DFT results

1. B₅N₂P₂As (I4̄m2), at 2.5 GPa: r2SCAN average volume per atom 10 A^3/atom
2. TaNb₃C₂As₂ (P3m1): HSE06 computed E_g 0.0 eV
3. Al₃BP₃Sb (Amm2): PBEsol (remark: doubtful) total (electronic + ionic) dielectric constant 12
4. In₄AlGaAs₄Sb₂ (P1): r2SCAN average distance between Ga and its 4 nearest neighbours 2.541 angstrom
5. GaAl2N3 (P-3m1), +2.4% shear strain between [0001] and [1-100]: DD-r²SCANH computed E_g 4.7 eV [measured: GaAl2N3 (alloy, P63mc): band gap 4.87 eV (film, optical transmittance and reflectance)]
6. AlGa₃Se₈ (P1): PET-OMat-S+D3(BJ) (machine-learned potential) formation enthalpy -0.4 eV atom⁻¹
7. Mg₂ZnO₃ (P2₁/m): HSE06 formation enthalpy -2.3 eV atom⁻¹
8. Zr₅Ir (Cmmm), on the lattice of Nb5Ir: HSE06 near-Fermi-level density of states (DOS, window half-width ≈ 0.2 eV) 0.909 states/eV per atom
9. KHg₂InSe₄ (I222): r²SCAN+rVV10 conduction-band effective mass 0.26 m₀
10. GaAlN2 (R-3m), at 3 GPa: r2SCAN (remark: doubtful) average lattice thermal conductivity at 300 K 23.11 W/m·K, lattice thermal conductivity κ_⊥ (normal to c) at 300 K 22.93 W/m·K, c-axis lattice thermal conductivity at 300 K 23.47 W/m·K, directionally averaged lattice thermal conductivity at 300 K without isotope scattering 23.31 W/m·K
11. NbNiPt (C2/c), +3% biaxial strain in the (001) plane: AM05 near-Fermi-level density of states (DOS, window half-width ≈ 0.2 eV) 0.725 states/eV per atom
12. La₂O₃ (Pnma): r2SCAN one-third of the trace of the high-frequency dielectric tensor 4.702, directionally averaged long-wavelength refractive index 2.168 [measured: La2O3 (P-3m1): electronic permittivity 4 (refractive index squared), refractive index 2.03 (at 589 nm)]
13. LiAlI4 (I-4), -1.5% biaxial strain in the (100) plane, other dimensions held: HSE06 lowest zone-center optical phonon frequency (negative if imaginary) 26.57 cm⁻¹
14. Mg2CdZnO4 (R-3m), at 5 GPa: r2SCAN unit-cell parameter a 3.039 angstrom, lattice parameter c 30.17 angstrom, calculated density 5.995 g/cm³, mean nearest-neighbor separation 2.127 angstrom, minimum distance from Zn to its nearest neighbors 2.141 angstrom, distance from Zn to its farthest first-shell neighbor 2.141 angstrom
15. Hf₂Sn₃S₁₀ (P3̄m1): MACE-MPA-0+D3(BJ) (machine-learned potential) lowest zone-center optical phonon frequency (negative if imaginary) 15.81 cm⁻¹
16. TiTaInC (P6₃mc): TM formation enthalpy -0.7 eV atom⁻¹